DFT results

monoclinic AlSBr [C2/m] / r2SCAN+D3(BJ) / lowest q = 0 optical phonon frequency ν$_{opt}$ (minus sign if imaginary) 45.65 1/cm
rhombohedral SrYInSnO$_6$ [R3] / DFT-PBEsol / lowest q = 0 optical phonon frequency ν$_{opt}$ (minus sign if imaginary) 108.2 1/cm / ⟨ε$_∞$⟩ 4.341 / static refractive index n(0) averaged over directions 2.084 / birefringence Δn (n$_e$ − n$_o$) -0.066
NaCdPSe4 [I-4] / MACE-MPA-0 (machine-learned potential) (remark: doubtful: it relaxed to a cell whose proportions differ from the given one's by over 8%) / lowest q = 0 optical phonon frequency ν$_{opt}$ (minus sign if imaginary) 27.18 1/cm
KYS2 [P-3m1] / DFT-PBEsol / lowest q = 0 optical phonon frequency ν$_{opt}$ (minus sign if imaginary) 82.52 1/cm / ⟨ε$_∞$⟩ 4.934 / static refractive index n(0) averaged over directions 2.221 / birefringence Δn (n$_e$ − n$_o$) -0.285
tetragonal PdCu$_2$Al$_3$ [P4/mmm] / SevenNet-l3i5 (machine-learned potential) / lowest q = 0 optical phonon frequency ν$_{opt}$ (minus sign if imaginary) 71.78 1/cm
triclinic Zn$_3$HgW$_2$O$_8$ [P1], ε_[001] = -2.4%, uniaxial / DFT-r2SCAN / lowest q = 0 optical phonon frequency ν$_{opt}$ (minus sign if imaginary) 30.50 1/cm / ⟨ε$_∞$⟩ 6.442 / static refractive index n(0) averaged over directions 2.538
cubic MgHfPtZn [F$\bar{4}$3m] / optB86b-vdW / lowest q = 0 optical phonon frequency ν$_{opt}$ (minus sign if imaginary) 97.91 1/cm
cubic AlVO$_4$ [F$\bar{4}$3m] / DFT-HSE06 / lowest q = 0 optical phonon frequency ν$_{opt}$ (minus sign if imaginary) 24.65 1/cm
Ga₄TeSeS₂ [Cm, monoclinic], biaxial ε∥ = +1%, (100) plane / r2SCAN+D3(BJ) / lowest q = 0 optical phonon frequency ν$_{opt}$ (minus sign if imaginary) 60.36 1/cm
orthorhombic Ti$_3$MoSi$_2$Ge$_2$ [Pmm2] / DFT-PBEsol / lowest q = 0 optical phonon frequency ν$_{opt}$ (minus sign if imaginary) 93.03 1/cm / electron-phonon mass enhancement parameter λ 0.403 / electron mean free path (EMFP) at 300 K 5.202 nm
orthorhombic SrSn$_4$Se$_5$ [Immm], ε_[010] = -3%, uniaxial / PET-OMAD-S (machine-learned potential) / lowest q = 0 optical phonon frequency ν$_{opt}$ (minus sign if imaginary) 40.37 1/cm
rhombohedral In$_2$BiSe [R$\bar{3}$m], in the In$_2$BiTe lattice / DFT-HSE06 / lowest q = 0 optical phonon frequency ν$_{opt}$ (minus sign if imaginary) 13.30 1/cm
rhombohedral In$_2$Al$_2$P$_3$As [R3m], (0001) in-plane biaxial strain of +3%, no out-of-plane cell relaxation / DFT-PBEsol / lowest q = 0 optical phonon frequency ν$_{opt}$ (minus sign if imaginary) 42.66 1/cm
orthorhombic NbAu$_5$ [Cmmm], -2.4% [001] uniaxial strain, lateral dimensions fixed / DFT-r2SCAN / lowest q = 0 optical phonon frequency ν$_{opt}$ (minus sign if imaginary) 57.77 1/cm
Lu2O3 [R-3] / DFT-PBEsol / lowest q = 0 optical phonon frequency ν$_{opt}$ (minus sign if imaginary) 98.76 1/cm / lattice thermal conductivity (κ$_{xx}$ + κ$_{yy}$ + κ$_{zz}$)/3 at 300 K 10.02 W m-1 K-1 / in-plane (⊥ c) lattice thermal conductivity at 300 K 11.59 W m-1 K-1 / lattice thermal conductivity κ$_L$ along c at 300 K 6.879 W m-1 K-1 / direction-averaged lattice contribution to the thermal conductivity at 300 K with every element isotopically pure 10.02 W m-1 K-1 [experiment: Lu2O3 (Ia-3): thermal conductivity 12.6 W/(m K) (single crystal, undoped), thermal conductivity 12.5 W/(m K) (295 K); Lu2O3 (bixbyite, Ia-3): thermal conductivity 12.6 W/(m K)]
PbMgSSe [P63mc], at 1 GPa / r2SCAN+rVV10 / lowest q = 0 optical phonon frequency ν$_{opt}$ (minus sign if imaginary) 17.79 1/cm
rhombohedral Mg$_2$GaBiO$_6$ [R3], (10$\bar{1}$0) plane strained biaxially by -1.5% / DFT-r2SCAN / lowest q = 0 optical phonon frequency ν$_{opt}$ (minus sign if imaginary) 183.8 1/cm / ⟨ε$_∞$⟩ 4.533 / static refractive index n(0) averaged over directions 2.129
orthorhombic ScWN$_3$ [Ama2] / DFT-PBEsol / lowest q = 0 optical phonon frequency ν$_{opt}$ (minus sign if imaginary) 86.80 1/cm / ⟨ε$_∞$⟩ 8.825 / static refractive index n(0) averaged over directions 2.971
Pb3S2Se [I4/mmm], at 4 GPa / DFT-PBEsol / lowest q = 0 optical phonon frequency ν$_{opt}$ (minus sign if imaginary) 31.51 1/cm
Bi2OTe2 [C2/m] / HSE06+D3(BJ) / lowest q = 0 optical phonon frequency ν$_{opt}$ (minus sign if imaginary) 36.62 1/cm
trigonal Hf$_2$ZrNbN$_4$ [P3m1] / DFT-PBEsol / lowest q = 0 optical phonon frequency ν$_{opt}$ (minus sign if imaginary) 100.8 1/cm / ρ$_{ph}$(300 K) in the ab plane 97.94 micro-ohm cm / phonon-induced electrical resistivity in the c direction at 300 K 15.51 micro-ohm cm / electron-phonon mass enhancement parameter λ 0.530 / electron mean free path (EMFP) at 300 K 4.619 nm
α-TiPt, (001) plane strained biaxially by +1% / DFT-r2SCAN / lowest q = 0 optical phonon frequency ν$_{opt}$ (minus sign if imaginary) 68.31 1/cm
monoclinic PdTe$_5$ [P2/m], shear strain of +5.4% between the [100] and [010] directions / DFT-PBEsol / lowest q = 0 optical phonon frequency ν$_{opt}$ (minus sign if imaginary) 58.92 1/cm
trigonal InGa$_2$AlAs$_4$ [P3m1] / GFN1-xTB (tight binding) / lowest q = 0 optical phonon frequency ν$_{opt}$ (minus sign if imaginary) 11.00 1/cm
monoclinic Ca$_5$Te$_3$SSe [Cm], in the Sr$_5$Te$_3$SSe lattice / DFT-r2SCAN / lowest q = 0 optical phonon frequency ν$_{opt}$ (minus sign if imaginary) 48.54 1/cm
γ′-Ni$_3$Al, +2% [001] uniaxial strain, lateral dimensions fixed / EAM (force field) / lowest q = 0 optical phonon frequency ν$_{opt}$ (minus sign if imaginary) 206.3 1/cm
tetragonal InHf$_2$Ti [P4/mmm] / PET-MAD-S 1.6 (machine-learned potential) / lowest q = 0 optical phonon frequency ν$_{opt}$ (minus sign if imaginary) 83.92 1/cm
orthorhombic Zr$_2$Co$_2$Ag [Immm] / DFT-r2SCAN / lowest q = 0 optical phonon frequency ν$_{opt}$ (minus sign if imaginary) 109.1 1/cm
AgAlS2 [P3m1], -1.5% biaxial strain in the (0001) plane / DFT-PBEsol / lowest q = 0 optical phonon frequency ν$_{opt}$ (minus sign if imaginary) 46.04 1/cm / ⟨ε$_∞$⟩ 8.139 / static refractive index n(0) averaged over directions 2.853 / birefringence Δn (n$_e$ − n$_o$) 0.212 [experiment: unstrained AgAlS2 (chalcopyrite, I-42d): refractive index 2.3]
monoclinic Sc$_4$InYN$_6$ [C2/m] / PET-OMat-S (machine-learned potential) / lowest q = 0 optical phonon frequency ν$_{opt}$ (minus sign if imaginary) 129.4 1/cm / lattice thermal conductivity (κ$_{xx}$ + κ$_{yy}$ + κ$_{zz}$)/3 at 300 K 8.204 W m-1 K-1 / direction-averaged lattice contribution to the thermal conductivity at 300 K with every element isotopically pure 8.208 W m-1 K-1
beta-TeO$_3$, ε_[0001] = -1.5%, uniaxial / DFT-r2SCAN / lowest q = 0 optical phonon frequency ν$_{opt}$ (minus sign if imaginary) 232.1 1/cm / lattice thermal conductivity (κ$_{xx}$ + κ$_{yy}$ + κ$_{zz}$)/3 at 300 K 59.91 W m-1 K-1 / in-plane (⊥ c) lattice thermal conductivity at 300 K 51.76 W m-1 K-1 / lattice thermal conductivity κ$_L$ along c at 300 K 76.21 W m-1 K-1 / direction-averaged lattice contribution to the thermal conductivity at 300 K with every element isotopically pure 62.20 W m-1 K-1
Mg2Zn2S3Se [P3m1] / DFT-PBEsol / lowest q = 0 optical phonon frequency ν$_{opt}$ (minus sign if imaginary) 39.83 1/cm / ⟨ε$_∞$⟩ 5.321 / static refractive index n(0) averaged over directions 2.307 / birefringence Δn (n$_e$ − n$_o$) -0.043